{"formula": "Ti2PdNiSi4", "sg": "Pm", "case": "under 3 GPa", "xc": "GGA-PBEsol", "mean atomic volume [Å³/atom]": 13.6}
{"formula": "Si3GeO8", "sg": "P4/mmm", "xc": "PBE+U", "mean atomic volume [Å³/atom]": 8.3}
{"formula": "Mg2HgIn2Pb", "sg": "Pm", "xc": "MACE-MPA-0 (machine-learned potential)", "mean atomic volume [Å³/atom]": 25.4}
{"formula": "ZrSiO4", "sg": "P2", "xc": "GGA-PBEsol", "mean atomic volume [Å³/atom]": 18.9, "experimental value": "ZrSiO4 (I41/amd): volume 10.94 Å³/atom (diffraction)"}
{"formula": "InAl2BN4", "sg": "Cm", "xc": "PBE+D3(BJ)", "mean atomic volume [Å³/atom]": 10.3}
{"formula": "ZrTiSe4", "sg": "P-4m2", "xc": "SevenNet-l3i5 (machine-learned potential)", "mean atomic volume [Å³/atom]": 23.3, "experimental value": "ZrTiSe4 (P2/m): volume 23.13 Å³/atom (diffraction)"}
{"formula": "TaN", "sg": "P63/mmc", "case": "biaxial ε_∥ = -3%, (0001) plane", "xc": "AM05", "mean atomic volume [Å³/atom]": 10.1, "experimental value": "unstrained TaN (P63/mmc): volume 9.89 Å³/atom (diffraction)"}
{"formula": "YScB2O6", "sg": "R-3", "case": "biaxial ε_∥ = +3%, (0001) plane", "xc": "r²SCAN", "mean atomic volume [Å³/atom]": 11.2}
{"formula": "γ-Cu3Sn", "sg": "Fm-3m", "xc": "PET-OMat-S (machine-learned potential)", "mean atomic volume [Å³/atom]": 14.5, "experimental value": "Cu3Sn (Cmcm): volume 14.29 Å³/atom (293 K, diffraction)"}
{"formula": "Mg3B5C", "sg": "Amm2", "case": "biaxial ε_∥ = -1.2%, (010) plane", "xc": "GGA-PBE", "mean atomic volume [Å³/atom]": 9.0}
{"formula": "rock-salt GeSe", "sg": "Fm-3m", "xc": "MACE-MPA-0 (machine-learned potential)", "mean atomic volume [Å³/atom]": 22.7, "experimental value": "GeSe (Pnma): volume 22.57 Å³/atom (diffraction)"}
{"formula": "W2GeSi3", "sg": "Cm", "xc": "GGA-PBEsol", "mean atomic volume [Å³/atom]": 13.8}